| crystal | symmetry | experimental value | theory | remark | result |
|---|---|---|---|---|---|
| AgNi₂In | P6₃/mmc, hexagonal | - | r²SCAN | doubtful: the average over energy may be far from the value at the Fermi level itself, and can even change the other way | density of states N(E) averaged over approximately EF ± 0.2 eV 0.620 states/eV per atom |
| bcc Ca | - | Ca (Fm-3m): volume 43.63 Å³/atom (299 K, diffraction) | r²SCAN | - | average volume per atom 43.5 Å^3/atom |